{"formula": "Sc4ZrAg5", "sg": "No. 123", "xc": "HSE12s", "density of states within about 0.2 eV of the Fermi level [states/eV per atom]": 0.722}
{"formula": "NaFeP", "sg": "P4/nmm", "case": "at 1.5 GPa", "xc": "MACE-MPA-0 (machine-learned potential)", "volume [Å³ per atom]": 15.7}
{"formula": "PbSnO3", "sg": "No. 148", "xc": "r2SCAN", "density [g/cm³]": 7.229, "mean distance to the nearest neighbour [Å]": 2.112, "lattice constant a [Å]": 5.448, "experiment": "PbSnO3 (phase not stated): density 8.1 g/cm³"}
{"formula": "ZrRu5Si4", "sg": "P4/mmm", "xc": "HISS", "computed band gap [eV]": 0.00}
{"formula": "In4NSb3", "sg": "No. 121", "xc": "HSE06", "computed band gap [eV]": 0.00}
{"formula": "ZnAlInS2Te2", "sg": "No. 5", "xc": "PET-MAD-S 1.6 (machine-learned potential)", "volume [Å³ per atom]": 27.7}
{"formula": "K4Cu2AsSb", "sg": "No. 38", "case": "-2% uniaxial strain parallel to [100]", "xc": "PET-OMAD-S (machine-learned potential)", "volume [Å³ per atom]": 29.1}
{"formula": "Co5Ni3Pt2", "sg": "No. 38", "xc": "SevenNet-0 (machine-learned potential)", "volume [Å³ per atom]": 12.0}
{"formula": "face-centered cubic Au", "case": "-1.2% uniaxial strain parallel to [110]", "xc": "EAM (force field)", "volume [Å³ per atom]": 16.9, "experiment": "unstrained Au (Fm-3m): volume 16.96 Å³/atom (diffraction)"}
{"formula": "AgAuSn", "sg": "No. 216", "xc": "PET-OMat-S (machine-learned potential)", "formation energy [eV per atom]": -0.09}
{"formula": "InGe2", "sg": "No. 139", "xc": "PBEsol", "lowest optical phonon at the zone centre (negative if imaginary) [cm⁻¹]": 46.32}
{"formula": "Si8Ge3C3Sn2", "sg": "No. 6", "xc": "SCAN+rVV10", "density of states within about 0.4 eV of the Fermi level [states/eV per atom]": 0.102}
{"formula": "C5H5FIN", "sg": "No. 11", "xc": "LDA", "remark": "doubtful: it includes the strain energy of another functional's geometry", "formation energy [eV per atom]": -0.31}
{"formula": "LuGeTeO6", "sg": "No. 149", "xc": "r2SCAN+rVV10", "computed band gap [eV]": 0.00}
{"formula": "Mn3Co2Ni7", "sg": "No. 47", "case": "uniaxial strain ∥ [100]: -2.25%, transverse dimensions constant", "xc": "PBEsol", "density of states within about 0.4 eV of the Fermi level [states/eV per atom]": 1.282, "spin polarisation near the Fermi level [%]": 22.93, "largest spin moment on one atom [μB]": 2.732, "energy relative to the unstrained cell [meV/atom]": 4.787, "uniaxial stress, positive in tension [GPa]": -6.752}
{"formula": "SrZrSe3", "sg": "No. 62", "case": "+1% uniaxial strain parallel to [001]", "xc": "r2SCAN", "lattice constant a [Å]": 8.979, "lattice constant b [Å]": 3.987, "lattice constant c [Å]": 14.72, "density [g/cm³]": 5.240, "mean distance to the nearest neighbour [Å]": 2.761, "shortest distance from Sr to its first shell of neighbours [Å]": 3.194}
{"formula": "CuRh2Se4", "sg": "Fd-3m", "case": "-0.75% biaxial strain in the (100) plane", "xc": "PBEsol", "density of states within about 0.4 eV of the Fermi level [states/eV per atom]": 0.440, "energy relative to the unstrained cell [meV/atom]": 0.668, "mean in-plane stress, positive in tension [GPa]": -0.775}
{"formula": "Fe4Pt4Ni", "sg": "No. 139", "xc": "r2SCAN", "remark": "doubtful: it includes the strain energy of another functional's geometry", "formation energy [eV per atom]": -0.21}
{"formula": "WMo", "sg": "No. 35", "case": "+2% (001) biaxial strain", "xc": "WC", "density of states within about 0.2 eV of the Fermi level [states/eV per atom]": 0.575, "energy relative to the unstrained cell [meV/atom]": 18.34, "mean in-plane stress, positive in tension [GPa]": 8.934}
{"formula": "Zn7S2Te5", "sg": "No. 160", "xc": "Stillinger-Weber (force field)", "volume [Å³ per atom]": 25.9}
{"formula": "SnGeSe2", "sg": "No. 11", "xc": "HSE06", "remark": "doubtful: it includes the strain energy of another functional's geometry", "energy relative to the P21/c order [meV/atom]": 8.381}
{"formula": "MnFe3In4", "sg": "P4/mmm", "xc": "MACE-MPA-0 (machine-learned potential)", "shear modulus (Hill average) [GPa]": 31.50, "Young's modulus (Hill average) [GPa]": 84.68, "elastic constant C11 [GPa]": 123.0, "elastic constant C12 [GPa]": 66.83, "elastic constant C13 [GPa]": 85.07, "elastic constant C33 [GPa]": 96.36}
{"formula": "Zr3S4Te2", "sg": "No. 12", "xc": "HSE06+D3(BJ)", "density of states within about 0.2 eV of the Fermi level [states/eV per atom]": 0.112}
{"formula": "C2N2O6S2", "sg": "No. 15", "case": "at 6 gigapascals", "xc": "HSE06+D3(BJ)", "volume [Å³ per atom]": 10.5}
{"formula": "Ge2Si11C", "sg": "No. 44", "case": "at 12 gigapascals", "xc": "GFN1-xTB (tight binding)", "remark": "doubtful: the gap is so narrow that the bands may be crossed or inverted", "computed smallest direct gap [eV]": 0.124}
{"formula": "CsGeBi", "sg": "P63mc", "xc": "PET-OMat-S (machine-learned potential)", "formation energy [eV per atom]": -0.14}
{"formula": "MnSeTe", "sg": "No. 156", "xc": "rVV10", "net magnetic moment [μB per atom]": 1.01}
{"formula": "Sn4S3Te", "sg": "No. 38", "case": "+0.8% (100) biaxial strain", "xc": "mBEEF", "remark": "doubtful: the gap is so narrow that the bands may be crossed or inverted", "computed band gap [eV]": 0.11}
{"formula": "Cs2NaSmCl6", "sg": "No. 225", "case": "at 8 gigapascals", "xc": "PBEsol", "density of states within about 0.2 eV of the Fermi level [states/eV per atom]": 1.053, "spin polarisation near the Fermi level [%]": 100, "largest spin moment on one atom [μB]": 5.016}
{"formula": "C15 CaRh2", "xc": "PBEsol", "volume [Å³ per atom]": 17.2}
{"formula": "Ba2AcLaO4I2", "sg": "No. 6", "case": "Amm2-ordered, unlike-pair fraction 71%", "xc": "HSE06", "energy relative to the Amm2 order with 53% unlike pairs [meV/atom]": -11.16}
{"formula": "AgIn2Cl7", "sg": "R-3m", "xc": "PBEsol", "formation energy [eV per atom]": -0.73}